Relaxed structures from a DFT study of Sn on Si's site in ZrSiO4 (I41/amd)

They can include metastable forms and reference structures, such as a clean host or a free molecule. Learned potentials proposed many of the starting structures, and made any amorphous part.

A periodic cell (O168Si41SnZr42, charge +2), relaxed in r2SCAN:
252
Lattice="-13.2452 0 5.988 -6.6226 -13.2452 0 3.3113 3.3113 14.9701" pbc="T T T"
O -4.562 -8.285 0.334
Si -3.312 -4.971 0.746
O -9.961 -12.809 1.794
O -3.338 -6.205 1.812
O -3.307 -3.76 1.826
O -7.039 -12.537 1.914
Sn -5.74 -10.898 2.057
Si -6.611 -4.917 2.248
Zr -3.318 -1.666 2.249
O -5.461 -8.689 2.643
O -7.855 -8.187 2.623
O -1.22 -1.749 2.702
O -5.401 -1.644 2.674
O -7.69 -11.848 3.103
O -11.989 -11.581 3.319
O -7.831 -4.954 3.317
O -5.392 -4.937 3.316
Zr -9.891 -11.61 3.668
Si -6.683 -8.342 3.724
Zr -3.307 -4.957 3.745
Zr -9.928 -4.961 3.752
Si -6.617 -1.645 3.751
O -9.884 -9.507 4.125
O -3.369 -7.091 4.136
O -3.294 -0.444 4.141
O -9.947 -7.06 4.155
O -3.32 -2.88 4.169
O -9.942 -2.845 4.185
O -6.73 -9.583 4.769
O -13.251 -9.506 4.811
O -13.249 -7.067 4.821
O -6.535 -7.108 4.757
O -6.614 -2.87 4.816
O -6.62 -0.422 4.821
O 0.012 -0.474 4.865
Zr -13.201 -11.591 5.248
Si -9.918 -8.293 5.211
Zr -13.234 -4.964 5.236
Zr -6.612 -4.975 5.22
Si -3.298 -1.652 5.233
Zr -6.515 -11.663 5.301
Si -9.948 -1.629 5.264
O -8.655 -11.604 5.55
O -15.47 -11.565 5.635
O -11.111 -11.586 5.634
O -4.524 -4.972 5.649
O -2.087 -4.981 5.645
O -11.148 -4.96 5.668
O -8.707 -4.977 5.652
O -18.095 -11.687 6.168
O -15.363 -8.336 6.328
O -11.139 -8.313 6.286
O -8.694 -8.264 6.28
O -4.524 -8.336 6.304
O -8.715 -1.651 6.321
O -2.073 -1.666 6.3
O -4.519 -1.634 6.302
O -11.16 -1.611 6.357
Si -9.855 -11.588 6.67
Zr -13.225 -8.281 6.715
Zr -6.611 -8.299 6.726
Si -9.922 -4.975 6.731
Si -3.304 -4.965 6.72
Zr -6.611 -1.665 6.735
Si -16.56 -11.681 6.797
Zr -13.262 -1.719 6.821
O -13.238 -10.378 7.14
O -6.622 -6.203 7.122
O -6.62 -3.759 7.136
O -6.617 0.448 7.147
O -6.574 -10.382 7.167
O -13.242 -6.196 7.152
O -13.234 -3.758 7.167
O 0.049 0.425 7.193
O -9.844 -10.371 7.751
O -9.927 -6.2 7.793
O -3.309 -6.182 7.792
O -9.925 -3.756 7.806
O -3.3 -3.737 7.783
O -3.225 0.448 7.757
O -16.75 -10.422 7.857
O -9.795 0.404 7.897
Si -13.181 -11.587 8.227
Zr -16.51 -8.257 8.242
Zr -9.913 -8.286 8.204
Zr -3.289 -8.266 8.239
Si -13.241 -4.99 8.237
Si -6.624 -4.983 8.202
Zr -3.289 -1.633 8.212
Zr -9.902 -1.687 8.266
Si 0.068 1.656 8.255
O -14.456 -8.298 8.646
O -12.017 -8.298 8.632
O -7.82 -8.286 8.632
O -5.383 -1.629 8.641
O -5.378 -8.274 8.655
O -7.817 -1.665 8.654
O -1.196 -1.656 8.661
O -12.026 -1.625 8.668
O -14.38 -11.556 9.322
O -11.948 -11.587 9.274
O -14.468 -4.989 9.293
O -12.019 -4.98 9.298
O -7.841 -4.975 9.281
O -5.403 -4.978 9.266
O -1.157 1.661 9.314
O 1.283 1.667 9.334
O -18.403 -11.681 9.653
Zr -9.862 -11.58 9.691
Si -13.224 -8.293 9.719
Si -6.607 -8.276 9.714
Zr -9.93 -4.988 9.725
Zr -3.31 -4.925 9.681
Si -6.594 -1.641 9.724
Si 0.021 -1.644 9.739
Si -13.239 -1.666 9.755
Zr -16.368 -11.656 9.928
O -9.917 -9.499 10.124
O -9.932 -7.068 10.13
O -3.304 -2.834 10.125
O -3.284 -0.403 10.128
O -16.472 -9.519 10.165
O -3.252 -7.015 10.156
O -9.93 -2.901 10.167
O -9.865 -0.479 10.212
O -13.221 -9.507 10.799
O -6.611 -9.488 10.799
O -13.238 -7.068 10.781
O -6.628 -7.052 10.781
O -13.208 -2.898 10.809
O -6.602 -2.861 10.787
O -6.603 -0.418 10.797
O 0.032 -0.426 10.813
Si -16.546 -8.295 11.227
Si -9.939 -8.284 11.202
Si -3.258 -8.232 11.221
Zr -13.232 -4.978 11.222
Zr -6.63 -4.952 11.189
Si -3.295 -1.618 11.205
Zr -6.517 1.659 11.248
Zr 0.041 1.662 11.247
Si -9.908 -1.705 11.267
O -11.149 -4.976 11.646
O -8.714 -4.974 11.639
O -4.539 -4.874 11.576
O -2.079 -4.855 11.583
O -4.474 1.68 11.642
O -2.045 1.678 11.645
O -15.234 -11.608 11.745
O 2.123 1.742 11.727
O -17.679 -11.616 11.823
O -15.328 -8.251 12.297
O -11.151 -8.283 12.278
O -8.721 -8.274 12.277
O -4.522 -8.228 12.252
O -11.127 -1.669 12.333
O -8.688 -1.685 12.33
O -4.513 -1.604 12.281
O -2.076 -1.614 12.281
Si -3.312 -4.85 12.619
Zr -13.232 -8.278 12.71
Zr -6.664 -8.273 12.686
Si -9.93 -4.965 12.719
Zr -13.223 -1.682 12.745
Zr 0.011 -1.652 12.731
Zr -6.603 -1.647 12.724
Si -3.259 1.694 12.716
Si -9.824 1.647 12.843
O -13.227 -6.194 13.136
O -6.615 -6.178 13.126
O -13.232 -3.759 13.142
O -6.661 -3.734 13.11
O -13.204 -10.365 13.167
O -6.625 -10.363 13.154
O -6.567 0.443 13.172
O 0.039 0.44 13.164
O -3.303 -6.094 13.632
O -3.324 -3.658 13.728
O -9.902 -10.342 13.793
O -9.935 -6.184 13.79
O -9.926 -3.75 13.8
O -3.28 0.477 13.789
O -16.448 -10.36 13.876
O -9.825 0.427 13.895
Zr -3.457 -8.134 14.103
Zr -9.931 -8.26 14.208
Si -13.233 -4.977 14.211
Si -6.669 -4.946 14.181
Zr -3.297 -1.57 14.199
Si -6.588 1.663 14.246
Si 0.018 1.664 14.23
Zr -9.907 -1.659 14.257
O -14.443 -8.268 14.637
O -12.005 -8.269 14.632
O -7.855 -8.251 14.63
O -5.447 -8.332 14.57
O -1.213 -1.643 14.637
O -12 -1.656 14.664
O -5.375 -1.654 14.656
O -7.815 -1.645 14.66
O -5.444 -4.86 15.236
O -14.454 -4.968 15.274
O -12.021 -4.965 15.292
O -7.862 -4.972 15.281
O -7.796 1.663 15.343
O -5.369 1.671 15.314
O -1.204 1.651 15.298
O 1.23 1.673 15.323
Zr -3.395 -4.807 15.562
Si -13.222 -8.27 15.695
Si -6.628 -8.28 15.69
Zr -9.94 -4.96 15.716
Si -6.598 -1.64 15.728
Zr -3.294 1.692 15.723
O -3.677 -6.835 15.821
Zr -9.886 1.675 15.798
O -9.915 -9.48 16.146
O -9.921 -7.044 16.145
O -3.31 -0.394 16.143
O -16.501 -9.461 16.166
O -9.92 -2.868 16.161
O -3.253 -2.828 16.152
O -9.917 -0.415 16.202
O -13.209 -9.479 16.788
O -13.218 -7.052 16.776
O -6.579 -7.056 16.754
O -13.225 -2.863 16.802
O -6.622 -2.857 16.802
O -6.6 -0.422 16.809
Si -9.893 -8.262 17.211
Zr -13.243 -4.941 17.197
Zr -6.636 -4.948 17.194
Si -9.923 -1.652 17.239
Zr -6.607 1.657 17.241
O -11.163 -4.972 17.648
O -8.716 -4.969 17.641
O -8.699 1.741 17.726
O -4.532 1.687 17.661
O -15.315 -8.251 18.343
O -11.113 -8.266 18.294
O -11.141 -1.658 18.315
O -8.707 -1.651 18.314
Zr -13.173 -8.267 18.621
Si -9.937 -4.97 18.71
Si -9.919 1.744 18.812
O -13.32 -6.219 19.148
O -13.242 -3.763 19.149
O -6.653 2.932 19.183
O -9.922 0.483 19.841
O -9.95 2.945 19.95
Si -13.273 -4.989 20.214
O -12.015 -1.666 20.649

A periodic cell (O168Si41SnZr42, charge +4, atomic moments summing to 1.7 μB), relaxed in r2SCAN:
252
Lattice="-13.2452 0 5.988 -6.6226 -13.2452 0 3.3113 3.3113 14.9701" pbc="T T T"
O -4.577 -8.41 0.387
Si -3.313 -4.937 0.744
O -6.951 -10.244 0.976
O -10.004 -12.79 1.828
O -3.34 -6.169 1.815
O -3.301 -3.734 1.831
Sn -5.347 -10.458 1.983
O -7.391 -12.546 2.067
Zr -3.344 -1.656 2.248
Si -6.616 -4.918 2.251
O -7.856 -8.196 2.623
O -5.415 -8.518 2.695
O -1.203 -1.668 2.672
O -5.409 -1.631 2.678
O -7.786 -11.894 3.034
O -12.075 -11.568 3.337
O -7.835 -4.956 3.319
O -5.395 -4.941 3.318
Zr -10.091 -11.572 3.735
Si -6.709 -8.302 3.751
Zr -9.933 -4.951 3.751
Zr -3.314 -4.924 3.767
Si -6.629 -1.638 3.753
O -9.909 -9.496 4.144
O -9.944 -7.057 4.156
O -3.318 -7.062 4.158
O -9.935 -2.844 4.178
O -3.305 -2.844 4.161
O -3.286 -0.408 4.152
O -6.731 -9.593 4.73
O -13.27 -9.518 4.82
O -13.248 -7.085 4.824
O -6.571 -7.09 4.791
O -6.618 -2.862 4.818
O -6.624 -0.415 4.823
O -0.01 -0.395 4.813
Si -9.918 -8.276 5.227
Zr -13.241 -5.009 5.218
Zr -6.624 -4.952 5.23
Si -3.292 -1.627 5.24
Zr -13.256 -11.597 5.272
Si -9.937 -1.634 5.258
Zr -6.481 -11.61 5.359
O -8.67 -11.586 5.536
O -15.431 -11.605 5.611
O -11.136 -11.574 5.662
O -11.159 -4.966 5.667
O -8.716 -4.971 5.654
O -4.53 -4.953 5.651
O -2.093 -4.947 5.65
O -18.036 -11.627 6.2
O -15.362 -8.285 6.333
O -11.139 -8.305 6.295
O -8.686 -8.264 6.284
O -4.542 -8.322 6.292
O -11.151 -1.635 6.348
O -8.71 -1.646 6.323
O -4.518 -1.62 6.3
O -2.067 -1.645 6.302
Si -9.85 -11.582 6.684
Zr -13.205 -8.297 6.719
Si -9.932 -4.979 6.731
Si -3.311 -4.951 6.727
Zr -6.606 -1.662 6.744
Si -16.487 -11.724 6.785
Zr -6.612 -8.262 6.758
Zr -13.233 -1.838 6.771
O -6.625 -6.186 7.137
O -6.628 -3.749 7.143
O -13.274 -10.382 7.158
O -6.559 -10.374 7.177
O -13.249 -6.226 7.156
O -13.239 -3.808 7.166
O -6.64 0.449 7.161
O 0.06 0.45 7.196
O -16.546 -10.399 7.829
O -9.84 -10.363 7.757
O -9.93 -6.201 7.796
O -3.317 -6.174 7.791
O -9.941 -3.76 7.807
O -3.311 -3.727 7.794
O -3.225 0.449 7.76
O -9.767 0.395 7.906
Si -13.196 -11.59 8.248
Zr -9.905 -8.284 8.22
Zr -3.297 -8.257 8.238
Si -13.246 -5.034 8.249
Si -6.631 -4.967 8.217
Zr -3.295 -1.631 8.226
Zr -16.405 -8.152 8.267
Zr -9.892 -1.709 8.263
Si 0.063 1.666 8.282
O -11.996 -8.308 8.641
O -7.816 -8.279 8.642
O -12.038 -1.573 8.633
O -5.39 -1.627 8.646
O -14.417 -8.281 8.662
O -5.384 -8.262 8.661
O -7.823 -1.669 8.665
O -1.201 -1.647 8.666
O -14.397 -11.566 9.346
O -11.959 -11.584 9.282
O -14.476 -4.994 9.299
O -12.027 -4.99 9.305
O -7.851 -4.964 9.29
O -5.411 -4.965 9.279
O -1.169 1.668 9.323
O 1.276 1.674 9.355
O -18.503 -11.645 9.473
Zr -9.874 -11.578 9.702
Si -13.186 -8.289 9.74
Si -6.607 -8.27 9.73
Zr -9.935 -4.993 9.732
Zr -3.323 -4.924 9.694
Si -6.598 -1.642 9.734
Si -13.226 -1.634 9.751
Si 0.012 -1.642 9.75
Zr -16.386 -11.682 9.917
O -16.517 -9.506 10.141
O -9.914 -9.499 10.132
O -9.933 -7.066 10.139
O -3.309 -2.838 10.141
O -3.291 -0.404 10.134
O -3.272 -7.015 10.161
O -9.953 -2.895 10.162
O -9.903 -0.476 10.213
O -13.217 -9.503 10.809
O -6.61 -9.484 10.81
O -13.225 -7.061 10.794
O -6.63 -7.048 10.796
O -13.21 -2.862 10.797
O -6.607 -2.86 10.8
O -6.612 -0.418 10.805
O 0.026 -0.425 10.826
Si -16.554 -8.293 11.227
Si -9.94 -8.283 11.209
Si -3.282 -8.23 11.223
Zr -13.238 -4.969 11.231
Zr -6.642 -4.949 11.199
Si -3.304 -1.617 11.214
Si -9.928 -1.706 11.27
Zr -6.526 1.659 11.26
Zr 0.032 1.664 11.261
O -11.161 -4.964 11.647
O -8.726 -4.968 11.645
O -4.555 -4.89 11.598
O -2.097 -4.89 11.612
O -4.481 1.682 11.647
O -15.259 -11.608 11.734
O -2.05 1.68 11.652
O 2.117 1.752 11.739
O -17.681 -11.598 11.767
O -15.337 -8.271 12.296
O -11.154 -8.281 12.285
O -8.725 -8.272 12.286
O -4.531 -8.225 12.28
O -11.154 -1.657 12.328
O -8.706 -1.682 12.328
O -4.523 -1.603 12.292
O -2.088 -1.614 12.295
Si -3.332 -4.866 12.64
Zr -13.241 -8.274 12.72
Zr -6.675 -8.274 12.692
Si -9.944 -4.957 12.721
Zr -0.002 -1.652 12.739
Zr -6.617 -1.646 12.728
Si -3.266 1.698 12.72
Zr -13.235 -1.671 12.76
Si -9.839 1.655 12.835
O -13.249 -6.181 13.138
O -6.631 -6.187 13.141
O -13.245 -3.744 13.142
O -6.674 -3.736 13.125
O -13.219 -10.363 13.169
O -6.627 -10.352 13.168
O -6.581 0.444 13.172
O 0.037 0.445 13.175
O -3.343 -6.094 13.694
O -3.34 -3.67 13.749
O -9.907 -10.338 13.8
O -9.951 -6.176 13.793
O -9.944 -3.743 13.802
O -3.288 0.483 13.798
O -16.487 -10.354 13.865
O -9.869 0.433 13.879
Zr -3.442 -8.137 14.11
Zr -9.946 -8.254 14.204
Si -13.254 -4.965 14.214
Si -6.704 -4.953 14.185
Zr -3.309 -1.558 14.198
Si -6.601 1.664 14.245
Si 0.019 1.672 14.238
Zr -9.92 -1.654 14.256
O -14.461 -8.263 14.634
O -12.019 -8.262 14.637
O -5.424 -8.341 14.646
O -7.859 -8.229 14.636
O -1.221 -1.628 14.648
O -12.013 -1.655 14.669
O -5.385 -1.655 14.658
O -7.831 -1.639 14.66
O -14.471 -4.954 15.284
O -12.044 -4.956 15.298
O -7.884 -4.973 15.296
O -5.477 -4.899 15.252
O -7.813 1.661 15.337
O -5.383 1.672 15.317
O -1.203 1.66 15.31
O 1.24 1.69 15.326
Zr -3.474 -4.793 15.567
Si -13.242 -8.264 15.693
Si -6.658 -8.268 15.711
Zr -9.97 -4.95 15.713
Si -6.612 -1.636 15.725
Zr -3.309 1.69 15.719
Zr -9.896 1.677 15.8
O -9.931 -9.479 16.144
O -9.95 -7.036 16.145
O -3.314 -0.396 16.147
O -16.515 -9.46 16.171
O -9.931 -2.865 16.159
O -3.268 -2.835 16.15
O -9.928 -0.412 16.204
O -13.236 -9.476 16.784
O -6.591 -7.063 16.805
O -13.246 -7.05 16.778
O -13.242 -2.862 16.817
O -6.627 -2.858 16.799
O -6.613 -0.423 16.81
Si -9.961 -8.257 17.195
Zr -13.268 -4.94 17.209
Zr -6.672 -4.929 17.207
Si -9.933 -1.652 17.239
Zr -6.616 1.656 17.233
O -8.735 -4.984 17.648
O -11.187 -4.972 17.659
O -8.699 1.745 17.725
O -4.541 1.696 17.661
O -11.16 -8.268 18.284
O -11.149 -1.675 18.319
O -8.714 -1.664 18.312
O -15.342 -8.241 18.357
Zr -13.204 -8.272 18.608
Si -9.959 -4.985 18.713
Si -9.917 1.746 18.807
O -13.313 -6.237 19.171
O -13.306 -3.773 19.184
O -6.665 2.934 19.189
O -9.916 0.461 19.821
O -9.928 2.933 19.971
Si -13.292 -5.01 20.237
O -12.017 -1.656 20.651

A periodic cell (O168Si41SnZr42, charge -2), relaxed in r2SCAN with forces of up to 0.12 eV/Å left:
252
Lattice="-13.2452 0 5.988 -6.6226 -13.2452 0 3.3113 3.3113 14.9701" pbc="T T T"
O -4.516 -8.298 0.342
Si -3.305 -4.963 0.75
O -6.587 -12.732 1.041
O -9.956 -12.814 1.842
O -3.279 -6.176 1.826
O -3.314 -3.741 1.818
Sn -6.349 -10.994 2.187
Si -6.625 -4.99 2.238
Zr -3.304 -1.645 2.246
O -7.824 -8.302 2.669
O -5.35 -8.052 2.709
O -5.402 -1.658 2.673
O -1.222 -1.621 2.666
O -12.036 -11.584 3.326
O -7.84 -4.974 3.32
O -5.404 -4.979 3.315
O -7.854 -11.56 3.46
Si -6.589 -8.259 3.732
Zr -9.934 -4.971 3.747
Zr -3.306 -4.968 3.733
Si -6.62 -1.658 3.747
Zr -9.857 -11.59 3.756
O -9.942 -9.494 4.156
O -9.921 -7.057 4.173
O -3.264 -7.042 4.194
O -9.937 -2.874 4.169
O -3.305 -2.882 4.17
O -3.314 -0.446 4.182
O -13.244 -9.486 4.82
O -6.539 -9.486 4.812
O -6.665 -7.057 4.836
O -13.234 -7.048 4.821
O -6.62 -2.879 4.815
O -6.628 -0.439 4.819
O -0.088 -0.501 4.898
Zr -13.244 -11.584 5.233
Si -9.933 -8.284 5.234
Zr -6.623 -4.972 5.237
Si -9.94 -1.656 5.246
Si -3.316 -1.665 5.246
Zr -6.606 -11.642 5.257
Zr -13.242 -4.937 5.262
O -15.348 -11.579 5.677
O -11.167 -11.586 5.68
O -8.72 -11.603 5.73
O -17.792 -11.53 5.666
O -11.145 -4.967 5.668
O -8.709 -4.958 5.669
O -4.528 -4.969 5.658
O -2.082 -4.956 5.665
O -15.331 -8.281 6.308
O -11.151 -8.278 6.313
O -8.717 -8.302 6.311
O -4.519 -8.256 6.333
O -11.154 -1.654 6.318
O -8.714 -1.663 6.31
O -4.541 -1.663 6.314
O -2.11 -1.685 6.337
Zr -13.249 -8.268 6.738
Zr -6.621 -8.29 6.727
Si -9.929 -4.961 6.741
Si -3.307 -4.964 6.726
Zr -6.631 -1.654 6.737
Zr -13.247 -1.498 6.731
Si -16.575 -11.582 6.751
Si -9.957 -11.593 6.756
O -13.246 -10.364 7.168
O -6.634 -10.361 7.184
O -13.242 -6.173 7.167
O -6.622 -6.191 7.163
O -6.618 -3.75 7.16
O -13.239 -3.718 7.164
O -6.622 0.436 7.162
O 0 0.418 7.196
O -9.955 -10.372 7.831
O -9.925 -6.187 7.806
O -3.301 -6.183 7.797
O -9.93 -3.746 7.816
O -3.321 -3.749 7.803
O -9.93 0.426 7.804
O -3.337 0.431 7.83
O -16.553 -10.379 7.854
Si -13.244 -11.59 8.236
Zr -16.561 -8.273 8.245
Zr -9.937 -8.282 8.229
Zr -3.311 -8.274 8.243
Si -6.622 -4.97 8.231
Si -13.241 -4.937 8.226
Zr -3.319 -1.653 8.237
Zr -9.941 -1.639 8.243
Si 0.001 1.657 8.239
O -14.461 -8.276 8.659
O -12.025 -8.275 8.66
O -7.851 -8.275 8.656
O -5.405 -8.273 8.663
O -7.838 -1.67 8.651
O -5.406 -1.651 8.658
O -1.222 -1.673 8.666
O -12.017 -1.612 8.689
O -14.44 -11.605 9.326
O -12.018 -11.591 9.306
O -14.458 -4.957 9.306
O -12.02 -4.971 9.304
O -7.839 -4.968 9.307
O -5.401 -4.971 9.301
O -1.222 1.65 9.311
O 1.227 1.659 9.304
O -18.518 -11.981 9.626
Si -13.246 -8.28 9.731
Si -6.632 -8.275 9.726
Zr -9.932 -4.972 9.729
Zr -3.3 -4.95 9.703
Si -6.626 -1.659 9.729
Si 0.004 -1.663 9.729
Si -13.255 -1.643 9.735
Zr -3.317 1.653 9.737
Zr -16.563 -11.619 9.823
O -3.298 -7.044 10.14
O -3.328 -2.859 10.138
O -16.583 -9.49 10.174
O -9.942 -9.501 10.161
O -9.943 -7.064 10.153
O -9.937 -2.9 10.173
O -9.826 -0.473 10.182
O -3.314 -0.433 10.162
O -13.243 -9.5 10.805
O -6.64 -9.503 10.788
O -13.247 -7.062 10.803
O -6.643 -7.055 10.796
O -13.24 -2.895 10.781
O -6.622 -2.883 10.794
O -6.62 -0.447 10.811
O -0.003 -0.445 10.8
Si -16.552 -8.271 11.239
Si -9.953 -8.279 11.227
Si -3.313 -8.264 11.212
Zr -13.238 -4.97 11.214
Zr -6.609 -4.974 11.229
Si -9.913 -1.683 11.245
Si -3.312 -1.654 11.23
Zr -6.617 1.65 11.222
Zr -0.012 1.639 11.219
O -11.147 -4.978 11.65
O -4.507 -4.949 11.63
O -2.063 -4.849 11.558
O -2.108 1.633 11.644
O 2.082 1.624 11.637
O -15.305 -11.593 11.697
O -8.708 -4.991 11.656
O -4.536 1.65 11.659
O -17.755 -11.545 11.801
O -15.332 -8.292 12.311
O -11.171 -8.281 12.297
O -8.739 -8.279 12.301
O -4.561 -8.242 12.251
O -8.705 -1.69 12.329
O -4.532 -1.661 12.3
O -2.088 -1.661 12.294
O -11.145 -1.648 12.305
Zr -13.25 -8.285 12.729
Zr -6.665 -8.313 12.717
Si -9.93 -4.977 12.725
Si -3.249 -4.918 12.663
Zr -13.252 -1.669 12.729
Zr -6.618 -1.66 12.729
Zr 0.003 -1.667 12.729
Si -3.315 1.646 12.73
Si -9.884 1.663 12.79
O -6.709 -10.43 13.083
O -13.23 -6.197 13.141
O -13.222 -3.757 13.135
O -6.659 -3.751 13.111
O -13.235 -10.373 13.158
O -6.576 -6.197 13.177
O -6.616 0.43 13.158
O -0.001 0.408 13.156
O -3.069 -6.16 13.64
O -9.939 -10.376 13.797
O -9.946 -6.195 13.798
O -9.935 -3.757 13.797
O -3.299 -3.73 13.765
O -9.877 0.43 13.844
O -3.311 0.428 13.802
O -16.483 -10.364 13.855
Zr -9.952 -8.283 14.231
Zr -3.426 -8.259 14.157
Si -13.227 -4.975 14.207
Si -6.629 -4.945 14.215
Zr -9.928 -1.666 14.235
Zr -3.313 -1.671 14.239
Si -0.013 1.644 14.211
Si -6.612 1.651 14.228
O -5.559 -8.606 14.51
O -5.412 -1.654 14.644
O -14.468 -8.276 14.654
O -12.037 -8.282 14.65
O -7.905 -8.261 14.667
O -12.019 -1.663 14.65
O -7.84 -1.668 14.659
O -1.217 -1.661 14.652
O -14.454 -4.969 15.259
O -12.016 -4.971 15.29
O -7.858 -4.98 15.278
O -5.441 -4.761 15.288
O -7.823 1.652 15.309
O -5.392 1.652 15.299
O -1.228 1.658 15.29
O 1.206 1.668 15.28
O -4.176 -6.951 15.527
Zr -3.33 -5.056 15.648
Si -13.251 -8.281 15.729
Si -6.636 -8.318 15.696
Zr -9.925 -4.978 15.726
Si -6.621 -1.659 15.729
Zr -3.309 1.65 15.728
Zr -9.923 1.65 15.739
O -16.58 -9.493 16.145
O -9.93 -2.883 16.149
O -3.341 -2.872 16.114
O -9.953 -9.502 16.153
O -9.966 -7.06 16.154
O -9.934 -0.451 16.155
O -3.309 -0.436 16.154
O -6.617 -7.063 16.737
O -13.242 -9.503 16.794
O -13.25 -7.053 16.788
O -13.225 -2.879 16.789
O -6.647 -2.862 16.818
O -6.613 -0.432 16.793
Si -9.942 -8.28 17.23
Zr -13.226 -4.966 17.203
Zr -6.602 -4.975 17.199
Si -9.932 -1.667 17.229
Zr -6.618 1.658 17.223
O -11.141 -4.953 17.645
O -8.704 -4.963 17.639
O -8.717 1.636 17.629
O -4.53 1.652 17.647
O -15.329 -8.301 18.244
O -11.169 -8.28 18.299
O -11.156 -1.664 18.293
O -8.713 -1.654 18.298
Zr -13.27 -8.269 18.734
Si -9.919 -4.955 18.718
Si -9.943 1.63 18.699
O -13.234 -6.173 19.117
O -13.252 -3.748 19.145
O -6.632 2.876 19.144
O -9.962 2.867 19.724
O -9.932 0.427 19.776
Si -13.245 -4.973 20.212
O -12.024 -1.656 20.634
